DFT results

Calculations on sillenite Bi12GeO20 with r2SCAN0 yield a volume of 16 Å³/atom. Experimentally, Bi12GeO20 (I23) has a volume of 15.82 Å³/atom (diffraction).
Calculations on NaSi3BO8 (No. 2) with SCAN yield a volume of 11 Å³/atom. Measurements on it find a volume of 11.30 Å³/atom (diffraction).